We ran DFT (r2SCAN) on TiFe$_{14}$Co$_{26}$Ni$_4$Cu$_2$Ga$_{16}$Ge [Pm] and found that its shear modulus is 89 GPa and its Young's modulus is 229 GPa.
We ran DFT (r2SCAN) on MnPd$_{15}$S$_{16}$ [C2/m] and found that its density is 6.43 g/cm³, its energy above competing phases is 17 meV/atom, its cohesive energy is 3.99 eV/atom and its states at Fermi level is 0.17 per eV per atom.
We ran DFT (r2SCAN) on YOsB2 [Pnma] and found that its density is 10.03 g/cm³, its energy above competing phases is -5 meV/atom, its cohesive energy is 6.78 eV/atom and its states at Fermi level is 0.36 per eV per atom.
We ran hybrid DFT (HSE06) on ordered Ba$_{0.5}$Ca$_{0.5}$Ga$_2$O$_4$ [Imm2] and found that its calculated band gap is 4.9 eV.
We ran hybrid DFT (HSE06) on GdSc$_{22}$AlTe$_{12}$S$_{24}$ [Pm] and found that its calculated band gap is 1.5 eV.
We ran r2SCAN+rVV10 on Cs$_8$HO$_3$ [R$\bar{3}$m] and found that its energy of formation is -1.0 eV/atom.
We ran DFT (r2SCAN) on the ScCo (110) surface [Pm$\bar{3}$m] and found that its work function is 4.2 eV.
When IrAl$_3$ [P6$_3$/mmc] is calculated with DFT (r2SCAN), the density is 7.43 g/cm³, the energy above competing phases is -15 meV/atom, the cohesive energy is 5.22 eV/atom and the states at Fermi level is 0.22 per eV per atom.
When L12 HfAl3 [Pm-3m] is calculated with DFT (r2SCAN), the shear modulus is 74 GPa and the Young's modulus is 182 GPa.
When MgBeTe2 [Pna21] is calculated with DFT (r2SCAN), the density is 4.31 g/cm³, the energy above competing phases is 37 meV/atom and the cohesive energy is 3.24 eV/atom.
We ran DFT (r2SCAN) on TiTaC [R$\bar{3}$m] and found that its density is 9.88 g/cm³, its energy above competing phases is 27 meV/atom, its cohesive energy is 7.46 eV/atom and its states at Fermi level is 0.55 per eV per atom.
When BeAlPTe [R3m] is calculated with DFT (r2SCAN), the density is 3.74 g/cm³, the energy above competing phases is 21 meV/atom and the cohesive energy is 3.85 eV/atom.
We ran the RPA on formation and cohesion (on r2SCAN's orbitals) on Nb$_2$Ni$_7$ [C2/m] and found that its formation energy by the RPA is -0.20 eV per atom and its cohesive energy by the RPA is 5.05 eV per atom.
When the ScTa$_2$C$_3$ (001) surface [Immm] is calculated with the study of adsorption in HSE06 (starting from r2SCAN's structures), the adsorption energy of H by HSE06 is -0.33 eV.
Experiment gives LiZnN (F-43m) a formation enthalpy of -137 kJ/mol (powder, high-temperature oxide melt drop solution calorimetry). When LiZnN [Pnma] is calculated with DFT (r2SCAN), the energy of formation is -0.3 eV/atom.
When the orthorhombic perovskite NdCoO$_3$ (112) surface (NM calculation) is calculated with DFT (r2SCAN) (remark: 4f levels left out), the ionization energy is 5.4 eV.
We ran hybrid DFT (HSE06) on W$_9$TeO$_{30}$ [Pmma] and found that its calculated band gap is 1.2 eV.
We ran DFT-PBEsol on the (010) surface of Ti2V9Se16 [P-1] and found that its surface energy is 0.8 J/m2.
When Ni$_2$SiP$_5$ [C2/m] is calculated with DFT (r2SCAN), the shear modulus is 86 GPa and the Young's modulus is 212 GPa.
When K$_2$Sc$_6$Se$_9$ [P$\bar{3}$1m] is calculated with DFT (r2SCAN), the shear modulus is 27 GPa and the Young's modulus is 67 GPa.
When LiCu2AsS4 [I-4] is calculated with hybrid DFT (HSE06), the calculated band gap is 1.7 eV.
We ran DFT (r2SCAN) on the Zr$_2$TiMoSi$_2$ (112) surface [P$\bar{4}$m2] and found that its work function is 3.8 eV.
When Ta$_5$Zn [P2$_1$/m] is calculated with DFT (r2SCAN), the net moment is 0.0 μB/atom.
When Nb$_5$Pd$_5$Te$_2$ [P$\bar{4}$m2] is calculated with DFT (r2SCAN), the volume is 20 Å³/atom.
We ran DFT (r2SCAN) on Y$_6$Pt$_7$Zn [R$\bar{3}$] and found that its energy of formation is -1.2 eV/atom.
When HoAlTeO$_6$ [P312] is calculated with r2SCAN+rVV10, the density is 6.59 g/cm³ and the energy above competing phases is 0 meV/atom.
We ran r2SCAN+rVV10 on cubic perovskite BaNbO$_3$ and found that its net moment is 0.0 μB/atom.
When NaSc6RhI12 [R-3] is calculated with r2SCAN+rVV10, the largest atomic moment is 0.18 μB.
We ran DFT (r2SCAN) on Ca2Ge7O16 [P-4b2] and found that its density is 4.66 g/cm³, its energy above competing phases is 2 meV/atom and its cohesive energy is 5.19 eV/atom.
When CeTbSe3 [Fddd] is calculated with DFT (r2SCAN) (remark: 4f moments left out; the magnetic order is undecided), the largest atomic moment is 1.02 μB, the magnetisation is 0.00 T and the lead of parallel spins over the best other order is -1 meV per magnetic atom.
When the (101) surface of PdAu2 [Immm] (sites: 1) is calculated with RPA, on RPBE's structures, the adsorption energy of OH in the RPA is 1.18 eV.
When Mg$_6$Al$_2$O$_9$ [P$\bar{3}$1m] is calculated with DFT (r2SCAN), the volume is 9 Å³/atom.